Computed values

* gadolinium oxyselenide (I4/mmm): GGA-PBEsol volume 17.7 Å³ per atom; vs experimental value: Gd2O2Se (P-3m1): volume = 17.81 Å³/atom (diffraction)
* PtPdGeSi (P21/m): GGA-PBEsol volume 15.4 Å³ per atom
* NaH (Fm-3m): r2SCAN+D4 volume 13.7 Å³ per atom; vs experimental value: volume = 14.53 Å³/atom (diffraction)
* Si4CSn3 (Pm): AM05 volume 23.1 Å³ per atom
* SbGaSe2Te (Cm): LDA volume 25.1 Å³ per atom
* ordered RbK0.5Na0.5S3 (Cm): MACE-MPA-0+D3(BJ) (machine-learned potential) volume 27.2 Å³ per atom
* epsilon-indium sulfide: PET-OMAD-S (machine-learned potential) volume 22.0 Å³ per atom; vs experimental value: volume = 21.83 Å³/atom (diffraction)
* AlNb2 (P63/mmc): SevenNet-0 (machine-learned potential) volume 17.4 Å³ per atom
* ordered Mg0.125Cd0.375Hg0.25Zn0.25Te (C2): PBEsol+D3(BJ) volume 31.0 Å³ per atom
* rock-salt boron nitride: GGA-PBE volume 5.4 Å³ per atom; vs experimental value: BN (F-43m): volume = 5.91 Å³/atom (diffraction)
* ordered In0.8Ga0.2As (R3m): MACE-MPA-0+D3(BJ) (machine-learned potential) volume 27.6 Å³ per atom
* ordered Hf0.5Zr0.5MoC2 (C2/m): GGA-PBEsol volume 11.1 Å³ per atom